Simulation summary

| formula | space group | system | observed | theory | remark | result |
|---|---|---|---|---|---|---|
| monoclinic AuBa$_{2}$ | C2/m | - | - | DFT (r2SCAN) | - | lattice constant a 5.746 Å; lattice constant b 5.750 Å; lattice constant c 8.156 Å; density 6.212 g/cm³; mean distance to the nearest neighbour 3.424 Å; mean distance from Au to its 8 nearest neighbours 3.428 Å |
| rhombohedral Ti$_{2}$V$_{2}$W$_{3}$ | R$\bar{3}$m | - | - | DFT-PBEsol | - | density of states within about 0.2 eV of the Fermi level 1.395 states/eV per atom; shear modulus (Hill average) 68.39 GPa; Young's modulus (Hill average) 185.9 GPa; elastic constant C11 307.2 GPa; elastic constant C12 170.1 GPa; elastic constant C13 179.9 GPa |
| Au2HgGeTe4 | I-42m | +0.5% uniaxial strain along [100] | - | DFT (r2SCAN) | - | lowest optical phonon at the zone centre (negative if imaginary) 10.56 cm⁻¹ |
| CrB-type GaSc | - | - | volume = 19.98 Å³/atom (diffraction) | hybrid DFT (HSE06) | - | volume 20.1 Å³ per atom |
| trigonal ordered AlAs$_{0.75}$Sb$_{0.25}$ | P3m1 | - | - | PBEsol+D3(BJ) | - | hole mass (harmonic mean over directions) 0.270 m_e |
| orthorhombic C$_{4}$CaY | Cmmm | +1% uniaxial strain along [001] | - | hybrid DFT (HSE06) | - | lowest optical phonon at the zone centre (negative if imaginary) 99.29 cm⁻¹ |
| rhombohedral CrF$_{6}$Sb | R$\bar{3}$ | +1.5% shear strain between [1-100] and [0001] | - | r²SCAN+rVV10 | - | largest spin moment on one atom 2.566 μB |
| HfSe2Br2 | C2/m | - | - | r²SCAN+rVV10 | doubtful | hole mass (harmonic mean over directions) 1.914 m_e |
| tetragonal AlPd$_{2}$Pt | P4/mmm | - | - | DFT (r2SCAN) | - | volume 14.5 Å³ per atom |
| cubic GaIrMgTi | F$\bar{4}$3m | - | - | MACE-MPA-0 (machine-learned potential) | - | energy of formation -0.53 eV per atom |
| Cd3ZnS2Te2 | R3m | - | - | DFT (r2SCAN) | - | mean electron mass 0.12 electron masses |
| orthorhombic C$_{2}$HfSi | Pmc2$_{1}$ | - | - | PET-OMAD-S (machine-learned potential) | - | lowest optical phonon at the zone centre (negative if imaginary) 80.02 cm⁻¹ |
| rhombohedral Cu$_{3}$Rh$_{2}$ | R$\bar{3}$m | - | - | hybrid DFT (HSE06) | without LO-TO splitting | top optical phonon 239 cm⁻¹ |
| chalcopyrite cadmium germanium phosphide | I$\bar{4}$2d | -0.5% biaxial strain in the (001) plane | unstrained CdGeP2 (chalcopyrite, I-42d): band gap = 1.72 eV | PBE0 | - | computed smallest direct gap 2.385 eV; energy relative to the unstrained cell 0.371 meV/atom; mean in-plane stress, positive in tension -0.532 GPa |
| orthorhombic Cu$_{6}$S$_{4}$Se$_{4}$SnW | Imm2 | - | - | optB88-vdW | - | energy of formation -0.43 eV per atom |
| orthorhombic Mo$_{5}$Nb | Cmmm | - | - | PET-OMAD-S (machine-learned potential) | - | shear modulus (Hill average) 84.75 GPa; Young's modulus (Hill average) 227.7 GPa; Poisson's ratio (Hill average) 0.343; longitudinal speed of sound in a polycrystal 5.921 km/s; transverse speed of sound in a polycrystal 2.893 km/s; elastic Debye temperature 386.8 K |
| Cd3ZnS2Se2 | R3m | - | - | PET-OMat-S (machine-learned potential) | - | volume 26.4 Å³ per atom |
| NbZr2C | Cmcm | +2% biaxial strain in the (010) plane | - | PET-OMat-S (machine-learned potential) | - | volume 17.1 Å³ per atom |
| monoclinic AlPd$_{5}$ | C2/m | on the lattice of Pd5Sn | - | DFT (r2SCAN) | - | mean distance to the nearest neighbour 2.775 Å; mean distance from the Al site to its 12 nearest neighbours 2.799 Å |
| rhombohedral CIrV$_{2}$ | R3m | +1% uniaxial strain along [11-20] | - | DFT (r2SCAN) | without LO-TO splitting | top optical phonon 735 cm⁻¹ |
| cubic GdNi$_{2}$ | Fd$\bar{3}$m | - | - | MS-B86bl | - | computed band gap 0.00 eV |
| orthorhombic BrFOSn$_{2}$ | Cmme | +1.8% shear strain between [010] and [001] | - | rVV10 | - | computed band gap 1.57 eV |
| HfMo3C2N2 | P-3m1 | - | - | DFT (r2SCAN) | - | energy of formation -0.43 eV per atom |
| orthorhombic indium trihydride | Immm | - | - | HSE12s | - | computed band gap 0.00 eV |